In the lab, ScP (Fm-3m) shows a formation enthalpy of -343 kJ/mol, or -1.78 eV/atom (298 K, Knudsen effusion at 1767-2209 K). According to DFT (r2SCAN), NaCl-type ScP has an energy of formation of -1.69 eV per atom.

According to DFT (r2SCAN), W3Ti2ScC6 [R3m] has an energy of formation of -0.54 eV per atom.

According to r2SCAN+rVV10, SnAs [Pnnm] has an energy of formation of -0.04 eV per atom.

At the r2SCAN+U level, Cu3VO6 [Cmc21] shows an energy of formation of -1.23 eV per atom.

At the DFT (r2SCAN) level, Lu2CaO4 [Pnma] shows an energy of formation of -3.65 eV per atom.

According to DFT (r2SCAN), Co2PdTe4 [Fd-3m] has an energy of formation of -0.23 eV per atom.

At the DFT (r2SCAN) level, AgScS2 [I41/amd] shows an energy of formation of -1.38 eV per atom.

Measurements on CeO2 (Fm-3m) find a formation enthalpy of -1088.7 kJ/mol (298 K). At the DFT (r2SCAN) level, ceria (CeO2) [Fm-3m] shows an energy of formation of -3.72 eV per atom.

At the r2SCAN+U level, PdMnO4 [P21212] shows an energy of formation of -1.16 eV per atom.

According to DFT (r2SCAN), Al2GaC [P-3m1] has an energy of formation of 0.07 eV per atom.

At the r2SCAN+rVV10 level, SnHgCuAgTe4 [I-4] shows an energy of formation of -0.15 eV per atom.

According to DFT (r2SCAN), HgMg2BiNa7TeO12 [C2] has an energy of formation of -1.72 eV per atom.

At the DFT (r2SCAN) level, Y3LiC [Pm-3m] shows an energy of formation of -0.14 eV per atom.

Experimentally, SiC (phase not stated) has a formation enthalpy of -65.3 kJ/mol (298 K, marked uncertain). At the DFT (r2SCAN) level, SiC [R-3m] shows an energy of formation of -0.22 eV per atom.

At the DFT (r2SCAN) level, Sr3Pb2Ti6SnO18 [Cm] shows an energy of formation of -2.98 eV per atom.

At the r2SCAN+rVV10 level, BeHfSi [I41md] shows an energy of formation of -0.69 eV per atom.

According to r2SCAN+rVV10, Li2Ge2S5 [Pmm2] has an energy of formation of -0.79 eV per atom.

At the DFT (r2SCAN) level, Ir2Pt4InSn [P4/mmm] shows an energy of formation of -0.23 eV per atom.

At the DFT (r2SCAN) level, MgNaRbBr2Cl2 [Pmc21] shows an energy of formation of -1.99 eV per atom.

According to DFT (r2SCAN), YSi3O [P-3m1] has an energy of formation of -1.38 eV per atom.

According to r2SCAN+rVV10, SnGa3LiP4 [R3m] has an energy of formation of -0.45 eV per atom.

According to hybrid DFT (HSE06), SnIn4Na16Te12 [I23] has an energy of formation of -0.84 eV per atom.

According to DFT (r2SCAN), Pt3Li2 [R-3m] has an energy of formation of -0.52 eV per atom.

According to DFT (r2SCAN), BaC18H [P-6] has an energy of formation of -0.08 eV per atom.